Relaxed structures from a DFT study of Ir on B's site in BN (P63/mmc)

They can include metastable forms and reference structures, such as a clean host or a free molecule. Learned potentials proposed many of the starting structures, and made any amorphous part.

A periodic cell (B47IrN48, charge -2), relaxed in r2SCAN+rVV10 with forces of up to 0.55 eV/Å left:
96
Lattice="3.7508 -6.4965 6.5286 -7.5016 0 6.5286 -5.001 -8.662 0" pbc="T T T"
B -3.737 -9.384 1.61
N -6.334 -7.992 1.621
N -3.648 -7.98 1.581
N -3.748 -3.628 1.594
B -2.507 -2.917 1.617
B 0.006 -2.897 1.61
N -2.507 -1.475 1.638
N 0.009 -1.459 1.56
B -1.252 -0.731 1.608
B -1.245 -5.073 1.727
N -1.241 -3.627 1.65
B -2.457 -7.243 1.754
B -3.787 -5.086 1.843
N -2.472 -5.793 1.867
N -4.989 -5.599 2.568
B -4.975 -5.786 4.211
N -4.976 -7.24 4.646
N -3.71 -5.05 4.69
N -6.233 -5.049 4.699
B -6.208 -7.936 4.772
B -3.743 -7.936 4.758
N -7.472 -7.218 4.819
N -2.476 -7.218 4.805
B -7.46 -5.764 4.804
B -2.486 -5.768 4.801
B -6.222 -3.631 4.802
B -3.719 -3.632 4.805
N -4.969 -2.892 4.806
B -3.716 -12.256 4.938
N -4.976 -11.549 4.908
N -2.488 -11.533 4.947
B -7.471 -10.108 4.905
B -4.975 -10.103 4.88
B -2.482 -10.105 4.907
N -8.723 -9.385 4.904
N -6.226 -9.387 4.887
N -3.729 -9.383 4.858
N -1.224 -9.377 4.917
B -8.715 -7.935 4.894
B -1.233 -7.938 4.882
N 0.027 -7.214 4.915
B 0.026 -5.77 4.935
N -1.221 -5.052 4.92
B -1.223 -3.61 4.914
N -2.471 -2.889 4.912
B -4.966 -1.456 4.879
N 1.279 -5.05 4.963
B -1.215 -12.221 5.305
Ir -1.245 -13.207 7.291
N -2.493 -10.125 8.128
B -3.732 -9.416 8.124
B -1.243 -9.41 8.112
N -3.743 -7.965 8.098
N -1.252 -7.961 8.105
B -4.985 -7.24 8.127
B -2.496 -7.242 8.113
N -6.247 -12.297 8.219
B -7.49 -11.574 8.201
N -9.982 -10.131 8.214
N -7.483 -10.132 8.201
N -4.989 -10.133 8.193
B -8.732 -9.408 8.226
B -6.232 -9.411 8.184
N -6.228 -7.965 8.168
B -7.472 -7.239 8.215
B -0.002 -7.245 8.171
N -7.486 -5.795 8.198
N -4.996 -5.795 8.151
N -2.509 -5.798 8.158
B -6.244 -5.069 8.158
B -3.751 -5.073 8.151
B -1.261 -5.078 8.216
N -6.241 -3.626 8.158
N -3.742 -3.632 8.178
B -4.989 -2.905 8.189
B -3.772 -13.75 8.298
B -4.985 -11.579 8.272
N -8.703 -7.968 8.269
N -0.031 -5.805 8.255
N -3.757 -12.296 8.407
B -2.452 -11.576 8.406
N -4.968 -11.542 11.426
B -7.47 -10.103 11.445
B -4.969 -10.103 11.424
N -6.218 -9.374 11.418
N -3.718 -9.381 11.424
B -6.226 -7.938 11.442
N -2.466 -7.222 11.448
B -7.455 -14.446 11.526
N -6.219 -13.71 11.474
B -6.224 -12.252 11.459
N -7.452 -11.527 11.469
B -3.719 -7.945 11.454
N -4.972 -7.219 11.464
B -4.982 -5.782 11.536
N -8.719 -13.732 11.646

A periodic cell (B47IrN48, charge -1, atomic moments summing to 0.7 μB), relaxed in r2SCAN+rVV10 with forces of up to 0.47 eV/Å left:
96
Lattice="3.7508 -6.4965 6.5286 -7.5016 0 6.5286 -5.001 -8.662 0" pbc="T T T"
N -3.634 -7.955 1.368
B -3.742 -9.373 1.499
N 0.007 -1.451 1.5
N -6.341 -7.997 1.572
B -2.5 -2.917 1.644
B 0.009 -2.892 1.585
N -2.506 -1.481 1.647
B -1.26 -0.733 1.569
B -2.452 -7.235 1.673
B -1.241 -5.071 1.72
N -3.746 -3.635 1.672
N -1.238 -3.627 1.652
N -2.477 -5.793 1.837
B -3.768 -5.077 1.897
N -4.987 -5.67 2.506
B -4.97 -5.794 4.265
N -4.974 -7.241 4.669
N -3.711 -5.051 4.683
N -6.232 -5.047 4.681
B -6.209 -7.938 4.792
B -3.74 -7.935 4.799
N -7.47 -7.215 4.823
N -2.477 -7.218 4.829
B -7.461 -5.765 4.807
B -2.484 -5.767 4.808
B -6.223 -3.624 4.804
B -3.721 -3.629 4.81
N -4.971 -2.89 4.815
B -7.471 -10.108 4.917
B -4.975 -10.103 4.926
N -8.722 -9.382 4.897
N -6.224 -9.387 4.911
N -3.726 -9.383 4.921
B -8.713 -7.935 4.874
B -1.233 -7.933 4.906
N 0.025 -7.214 4.924
B 0.021 -5.77 4.932
N 1.276 -5.051 4.943
N -1.224 -5.05 4.93
B -1.226 -3.608 4.933
N -2.474 -2.889 4.923
B -4.965 -1.453 4.867
B -3.726 -12.265 4.977
N -4.973 -11.549 4.951
N -2.478 -11.543 5.044
B -2.479 -10.096 4.98
N -1.224 -9.379 4.956
B -1.2 -12.25 5.129
Ir -1.279 -13.197 7.228
N -3.744 -7.965 8.131
B -4.988 -7.24 8.143
N -6.242 -3.625 8.14
N -6.24 -12.299 8.212
B -7.488 -11.576 8.189
N -9.989 -10.119 8.168
N -7.484 -10.134 8.192
N -4.989 -10.134 8.21
B -8.732 -9.407 8.199
B -6.236 -9.41 8.189
B -3.742 -9.408 8.184
B -1.24 -9.408 8.212
N -6.23 -7.966 8.176
N -1.251 -7.968 8.16
B 0 -7.25 8.198
B -7.474 -7.24 8.216
B -2.497 -7.245 8.15
N -7.486 -5.794 8.191
N -4.995 -5.795 8.153
N -2.505 -5.8 8.172
B -6.243 -5.07 8.153
B -3.749 -5.074 8.154
B -1.256 -5.083 8.225
N -3.742 -3.63 8.176
B -4.993 -2.9 8.161
B -3.766 -13.765 8.289
B -4.984 -11.579 8.26
N -2.498 -10.124 8.264
N -8.708 -7.968 8.252
N -0.026 -5.808 8.27
N -3.735 -12.295 8.387
B -2.486 -11.541 8.555
N -6.217 -13.707 11.422
B -6.215 -12.257 11.43
N -7.458 -11.533 11.438
N -4.968 -11.541 11.433
B -4.971 -10.099 11.435
N -6.223 -9.373 11.443
N -3.721 -9.379 11.425
B -6.228 -7.935 11.448
B -3.72 -7.941 11.43
N -4.973 -7.216 11.439
N -2.466 -7.22 11.407
B -7.448 -14.449 11.459
B -7.471 -10.097 11.459
B -4.986 -5.784 11.495
N -8.715 -13.73 11.56

A periodic cell (B99IrN100, charge -1, atomic moments summing to 0.7 μB), relaxed in r2SCAN+rVV10 with forces of up to 0.13 eV/Å left:
200
Lattice="12.5026 0 0 6.2513 10.8276 0 0 0 13.0573" pbc="T T T"
Ir 12.456 1.958 0.663
N 1.349 0.715 1.312
N 11.138 0.673 1.542
N 6.237 9.383 1.461
B 7.485 10.126 1.454
B 17.474 10.1 1.549
B 2.526 1.435 1.635
N 6.243 5.041 1.635
N 13.739 5.041 1.647
B 4.991 5.763 1.629
B 7.49 5.767 1.633
B 14.987 5.752 1.622
N 4.992 7.207 1.596
N 7.489 7.211 1.588
N 9.985 7.213 1.619
N 12.488 7.204 1.613
N 14.988 7.196 1.606
B 6.239 7.944 1.55
B 8.735 7.94 1.605
B 11.24 7.926 1.624
B 13.74 7.919 1.619
B 16.237 7.92 1.622
N 8.738 9.382 1.596
N 11.242 9.366 1.64
B 9.994 10.091 1.645
N 3.768 0.702 1.705
N 6.24 0.702 1.698
B 5.001 1.429 1.709
B 7.482 1.426 1.725
N 4.998 2.874 1.683
N 7.495 2.874 1.686
B 3.74 3.595 1.717
B 6.245 3.596 1.663
B 8.747 3.597 1.728
N 3.743 5.04 1.656
N 8.739 5.043 1.677
N 11.233 5.056 1.742
B 9.986 5.77 1.668
B 12.493 5.764 1.675
N 13.736 9.36 1.651
N 16.228 9.353 1.655
B 12.491 10.085 1.669
B 14.984 10.082 1.691
N 8.709 0.697 1.759
B 9.966 1.408 1.75
N 2.502 2.876 1.799
N 9.997 2.878 1.842
B 13.719 3.598 1.872
B 11.24 3.636 2.021
N 12.497 3.005 2.466
B 12.512 2.88 4.282
N 12.51 1.434 4.656
N 11.249 3.623 4.675
N 13.77 3.623 4.667
B 1.245 0.735 4.765
B 11.273 0.735 4.77
N 2.506 1.454 4.798
N 10.011 1.455 4.818
B 2.497 2.905 4.787
B 10.02 2.904 4.809
B 11.259 5.048 4.803
B 13.761 5.047 4.792
N 12.51 5.783 4.809
B 3.75 0.738 4.869
B 6.258 0.737 4.919
B 8.766 0.738 4.885
N 5.007 1.457 4.915
N 7.509 1.457 4.926
B 5.004 2.902 4.924
B 7.512 2.902 4.935
N 3.757 3.622 4.908
N 6.258 3.623 4.943
N 8.76 3.622 4.925
B 3.756 5.063 4.909
B 6.258 5.066 4.931
B 8.761 5.064 4.921
N 5.008 5.787 4.926
N 7.508 5.787 4.93
N 10.01 5.785 4.91
N 15.01 5.785 4.898
B 5.008 7.23 4.912
B 7.508 7.231 4.913
B 10.01 7.226 4.91
B 12.51 7.222 4.872
B 15.009 7.226 4.907
N 6.258 7.95 4.905
N 8.759 7.951 4.915
N 11.26 7.951 4.899
N 13.759 7.951 4.899
N 16.259 7.951 4.917
B 6.258 9.397 4.875
B 8.756 9.397 4.89
B 11.258 9.396 4.902
B 13.761 9.396 4.907
B 16.263 9.397 4.898
N 7.509 10.113 4.865
N 10.009 10.118 4.896
N 12.509 10.118 4.911
N 15.01 10.118 4.908
N 17.511 10.114 4.875
N 1.242 0.718 8.129
N 3.743 0.718 8.139
N 11.245 0.718 8.137
B 2.492 1.44 8.126
B 4.993 1.44 8.145
B 9.995 1.44 8.14
B 12.495 1.442 8.122
N 2.493 2.883 8.127
N 9.995 2.883 8.146
N 12.495 2.883 8.134
B 3.742 3.604 8.137
B 11.247 3.604 8.134
B 13.744 3.604 8.127
N 3.743 5.049 8.145
N 11.245 5.048 8.141
N 13.745 5.049 8.131
B 9.996 5.77 8.147
B 12.495 5.769 8.135
B 14.994 5.769 8.137
N 12.495 7.214 8.146
N 14.995 7.214 8.146
B 6.244 7.936 8.146
B 8.745 7.936 8.147
B 11.245 7.936 8.147
B 13.745 7.935 8.146
B 16.245 7.936 8.146
N 6.244 9.38 8.139
N 8.745 9.38 8.142
N 16.246 9.38 8.147
B 7.494 10.103 8.131
B 9.994 10.102 8.14
B 14.996 10.102 8.147
B 17.496 10.103 8.136
N 6.244 0.718 8.155
N 8.744 0.718 8.151
B 7.494 1.44 8.153
N 4.994 2.883 8.151
N 7.494 2.883 8.16
B 6.244 3.605 8.156
B 8.746 3.605 8.151
N 6.244 5.049 8.16
N 8.745 5.049 8.158
B 4.993 5.77 8.151
B 7.494 5.77 8.156
N 4.993 7.214 8.151
N 7.494 7.214 8.153
N 9.995 7.214 8.151
N 11.245 9.38 8.15
N 13.745 9.38 8.152
B 12.495 10.101 8.15
B 1.278 0.721 11.421
B 3.76 0.739 11.401
B 6.258 0.738 11.434
B 8.756 0.737 11.435
N 2.512 1.46 11.381
N 5.009 1.46 11.417
N 7.507 1.46 11.438
N 10.005 1.457 11.439
B 2.513 2.91 11.39
B 5.01 2.905 11.414
B 7.508 2.903 11.44
N 3.764 3.627 11.391
N 6.26 3.626 11.428
N 8.758 3.624 11.449
N 13.778 3.635 11.411
B 3.76 5.071 11.404
B 6.259 5.07 11.423
B 8.759 5.068 11.449
B 13.767 5.068 11.431
N 5.01 5.792 11.41
N 7.51 5.79 11.426
N 15.014 5.794 11.403
B 5.008 7.234 11.406
B 7.509 7.233 11.409
B 10.01 7.232 11.434
B 12.509 7.231 11.448
B 15.01 7.234 11.417
N 6.259 7.954 11.392
N 8.76 7.953 11.403
N 11.259 7.955 11.436
N 13.759 7.956 11.428
N 16.26 7.955 11.407
B 6.258 9.396 11.394
B 8.764 9.395 11.393
B 11.26 9.399 11.428
B 13.758 9.399 11.433
B 16.256 9.396 11.413
N 7.512 10.113 11.374
N 10.01 10.121 11.406
N 12.509 10.122 11.434
N 15.008 10.12 11.426
N 17.507 10.114 11.4
B 11.246 0.721 11.458
N 12.514 1.433 11.517
B 10.008 2.904 11.478
N 11.252 3.624 11.55
B 11.259 5.066 11.499
N 10.009 5.79 11.457
N 12.51 5.788 11.47
B 12.534 2.913 11.657

A periodic cell (B47IrN48, charge -2), relaxed in HSE06:
96
Lattice="3.7508 -6.4965 6.5286 -7.5016 0 6.5286 -5.001 -8.662 0" pbc="T T T"
N -6.348 -7.984 1.534
N -3.632 -7.982 1.536
N 0.011 -1.451 1.547
B -3.725 -9.383 1.585
N -3.748 -3.623 1.629
B -2.504 -2.913 1.63
B 0.006 -2.889 1.607
N -2.51 -1.473 1.637
B -1.257 -0.724 1.573
B -2.449 -7.249 1.732
B -1.245 -5.071 1.723
N -1.239 -3.624 1.653
N -2.472 -5.794 1.851
B -3.778 -5.075 1.871
N -4.991 -5.614 2.546
B -4.976 -5.786 4.2
N -4.975 -7.24 4.631
N -3.709 -5.05 4.664
N -6.235 -5.047 4.673
B -6.208 -7.936 4.76
B -3.742 -7.936 4.753
N -7.472 -7.218 4.808
N -2.476 -7.218 4.802
B -7.461 -5.764 4.788
B -2.484 -5.767 4.783
B -6.222 -3.629 4.793
B -3.718 -3.632 4.789
N -4.969 -2.891 4.805
B -3.719 -12.257 4.946
N -4.976 -11.547 4.907
B -7.471 -10.108 4.895
B -4.975 -10.102 4.877
B -2.482 -10.105 4.919
N -8.722 -9.384 4.898
N -6.226 -9.386 4.877
N -3.729 -9.383 4.862
N -1.224 -9.378 4.929
B -8.715 -7.934 4.888
B -1.232 -7.937 4.886
N 0.027 -7.214 4.92
B 0.027 -5.769 4.931
N -1.22 -5.051 4.906
B -1.223 -3.609 4.902
N -2.471 -2.889 4.898
B -4.965 -1.456 4.881
N -2.488 -11.534 4.967
N 1.28 -5.05 4.964
B -1.221 -12.233 5.297
Ir -1.239 -13.179 7.291
B -3.736 -9.416 8.143
B -1.248 -9.41 8.144
N -3.743 -7.965 8.121
N -1.256 -7.964 8.133
B -4.985 -7.24 8.143
B -2.498 -7.243 8.135
N -6.249 -12.3 8.222
B -7.49 -11.578 8.201
N -9.975 -10.135 8.201
N -7.48 -10.137 8.202
N -4.992 -10.134 8.2
N -2.496 -10.125 8.15
B -8.727 -9.41 8.22
B -6.232 -9.411 8.19
N -6.226 -7.965 8.176
B -7.469 -7.239 8.217
B -0.007 -7.246 8.179
N -7.486 -5.793 8.198
N -4.997 -5.796 8.159
N -2.512 -5.8 8.171
B -6.245 -5.068 8.162
B -3.753 -5.075 8.158
B -1.265 -5.081 8.222
N -6.243 -3.626 8.157
N -3.742 -3.634 8.179
B -4.989 -2.907 8.183
B -3.781 -13.752 8.259
B -4.987 -11.582 8.27
N -8.695 -7.97 8.261
N -0.038 -5.808 8.252
N -3.76 -12.299 8.385
B -2.455 -11.58 8.397
N -4.968 -11.541 11.429
B -4.97 -10.102 11.433
N -6.22 -9.376 11.439
N -3.719 -9.381 11.426
N -6.219 -13.711 11.479
B -6.222 -12.255 11.477
N -7.455 -11.531 11.508
B -7.471 -10.104 11.47
B -6.227 -7.939 11.456
B -3.719 -7.944 11.466
N -4.972 -7.219 11.478
N -2.465 -7.223 11.459
B -7.454 -14.448 11.55
B -4.984 -5.783 11.56
N -8.719 -13.734 11.682
